{"compound": "ordered Sn0.5Si0.5O2", "space_group": "P-421m, No. 113", "system": "(100)-oriented surface, slab thickness = 6.7 Å", "method": "HSE06@PBE", "ionization potential (IP) [eV]": 9.01}
{"compound": "MoSeTe", "system": "sheet", "method": "PBEsol", "remark": "doubtful", "ionization potential (IP) [eV]": 5.55}
{"compound": "In2NP", "space_group": "P3m1", "system": "(11-20) surface, 7.8 Å film", "method": "PW91", "ionization potential (IP) [eV]": 5.29}
{"compound": "InN", "space_group": "F-43m, No. 216", "system": "(110)-oriented surface, slab thickness = 10.6 Å", "method": "r2SCAN+D3(BJ)", "ionization potential (IP) [eV]": 5.38}
{"compound": "ScAlO3", "space_group": "R3m, No. 160", "system": "(11-20)-oriented surface, slab thickness = 9.6 Å", "method": "PBEsol", "ionization potential (IP) [eV]": 6.29}
{"compound": "ordered CdI1.5Cl0.5", "system": "2D slab", "method": "PBE0@PBE", "ionization potential (IP) [eV]": 7.37}
{"compound": "LiZnP", "system": "film, in (110) orientation,, ~8 Å thick, outermost Li replaced by Cu", "method": "PBEsol", "ionization potential (IP) [eV]": 4.56}
{"compound": "Ge", "system": "(001)-oriented surface, 4.3 Å layer with hydrogen surface passivation", "method": "LDA", "ionization potential (IP) [eV]": 5.43}
{"compound": "Zn4SSe2Te", "space_group": "P3m1", "system": "(11-20) surface, 6.0 Å film", "method": "LDA", "ionization potential (IP) [eV]": 5.94}
{"compound": "sanmartinite (ZnWO4)", "system": "(001)-oriented surface, slab thickness = 4.9 Å", "method": "PBEsol", "ionization potential (IP) [eV]": 7.87}
{"compound": "ZrS2", "space_group": "Pca21", "system": "(100) surface, 6.4 Å film", "method": "optB88-vdW", "ionization potential (IP) [eV]": 4.69, "observed": "ZrS2 (P-3m1): ionisation energy = 6.9 eV (single crystal, (001) face, photoemission threshold)"}
{"compound": "CaMnO3", "space_group": "Pnma, No. 62", "system": "(100)-oriented surface, slab thickness = 10.6 Å", "method": "LAK", "remark": "not the ground state", "ionization potential (IP) [eV]": 6.25}
{"compound": "Mo3SeS2Te3", "system": "2D slab", "method": "PBEsol", "remark": "doubtful", "ionization potential (IP) [eV]": 5.47}
{"compound": "SnPtSe4", "system": "2D slab", "method": "PBEsol", "ionization potential (IP) [eV]": 5.52}
{"compound": "CuPt-ordered Ga2AsSb", "space_group": "R3m", "system": "(11-20) surface, 8.3 Å film", "method": "PBE", "ionization potential (IP) [eV]": 4.62}
{"compound": "ordered Ga0.5Al0.5P", "space_group": "P3m1, No. 156", "system": "(11-20)-oriented surface, slab thickness = 9.7 Å", "method": "r²SCAN", "ionization potential (IP) [eV]": 5.90}
{"compound": "BaGa2As2", "space_group": "P21/c, No. 14", "system": "(010)-oriented surface, slab thickness = 15.2 Å", "method": "PBE", "ionization potential (IP) [eV]": 4.10}
{"compound": "MnBi2Te4", "space_group": "R-3m, No. 166", "system": "2D slab, 1 layer thick", "method": "r2SCAN+D3(BJ)", "ionization potential (IP) [eV]": 5.04}
{"compound": "In2NAs", "space_group": "R3m, No. 160", "system": "(11-20)-oriented surface, slab thickness = 3.9 Å", "method": "PBEsol", "ionization potential (IP) [eV]": 5.26}
{"compound": "Si", "system": "(110)-oriented surface, 9.6 Å layer with hydrogen surface passivation", "method": "SCAN", "ionization potential (IP) [eV]": 4.90}
{"compound": "Al3BP4", "space_group": "Cm, No. 8", "system": "(010)-oriented surface, slab thickness = 5.6 Å", "method": "PBE", "ionization potential (IP) [eV]": 5.52}
{"compound": "β-Ga2Se3", "space_group": "Cc, No. 9", "system": "(010)-oriented surface, slab thickness = 6.0 Å", "method": "PBE", "ionization potential (IP) [eV]": 5.60}
{"compound": "KF", "space_group": "Fm-3m", "system": "(001) surface, 5.3 Å film", "method": "HSE06", "ionization potential (IP) [eV]": 7.48, "observed": "KF (Fm-3m): ionisation energy = 10.44 eV (photoelectric threshold)"}
{"compound": "PbSn2O3", "space_group": "P21/m", "system": "(010) surface, 5.9 Å film", "method": "HSE06@PBE", "ionization potential (IP) [eV]": 5.00}
{"compound": "Pb2OFCl", "space_group": "Cmme, No. 67", "system": "(110)-oriented surface, slab thickness = 8.0 Å", "method": "HSE06", "ionization potential (IP) [eV]": 6.22}
{"compound": "GeS", "system": "neutral sulfur on the germanium site in a sheet, calculated in a cell of 32 atoms", "method": "r²SCAN", "remark": "doubtful", "ionization potential (IP) [eV]": 5.23}
{"compound": "PbSn4Se5", "space_group": "I4/mmm, No. 139", "system": "(110)-oriented surface, slab thickness = 12.0 Å", "method": "HSE03", "ionization potential (IP) [eV]": 4.29}
{"compound": "ordered Cd0.5Zn0.5O", "system": "film, in (11-20) orientation,, ~8 Å thick, indexed on the ordered crystal's axes", "method": "HSE06@PBE", "ionization potential (IP) [eV]": 7.05}
{"compound": "ThSiO4", "system": "film, in (110) orientation,, with a thickness of about 13 Å", "method": "r²SCAN", "ionization potential (IP) [eV]": 7.31}
{"compound": "GeBrI", "space_group": "P3m1, No. 156", "system": "2D slab, 1 layer thick", "method": "LDA", "remark": "doubtful", "ionization potential (IP) [eV]": 6.14}
{"compound": "ordered InTe0.5S0.5", "space_group": "Pmn21, No. 31", "system": "(100)-oriented surface, slab thickness = 6.3 Å", "method": "r2SCAN+rVV10", "ionization potential (IP) [eV]": 5.14}
{"compound": "zinc-blende SiGe", "space_group": "F-43m", "system": "(110) surface, 9.9 Å film, hydrogen-capped", "method": "PBEsol", "ionization potential (IP) [eV]": 4.51}